Simulation summary

HSE06 hybrid DFT gives MnZnF4 (space group P2_12_12) an atomic volume of 12 Å^3/atom. DFT (PBEsol) gives Sn6Si3C (space group I-4m2) (4 GPa) an atomic volume of 24 Å^3/atom. DFT (PBEsol) gives ZrWN2 (space group P-6) ((0001) in-plane biaxial strain of -3%) an atomic volume of 11 Å^3/atom. DFT (PBEsol) gives HfSiO4 (space group I41/amd) (-0.5% uniaxial strain along [001]) an atomic volume of 11 Å^3/atom. As measured, unstrained HfSiO4 (I41/amd) has a volume of 10.73 Å³/atom (diffraction). optB86b-vdW gives Kr (space group Im-3m) an atomic volume of 46 Å^3/atom. rVV10 gives CH3F (space group P2_1/c) (4 GPa) (remark: doubtful: the cells may differ in a second way, such as a distortion that only some of them made, so their differences needn't come from the stated change) an atomic volume of 7 Å^3/atom. r2SCAN meta-GGA predicts that RhCo3Ni2Ga6 (space group I4/mmm) ((110) in-plane biaxial strain of +3%) has an atomic volume of 13 Å^3/atom. PBE+U predicts that SrCu3V4O12 (space group C2/m) has an atomic volume of 10 Å^3/atom.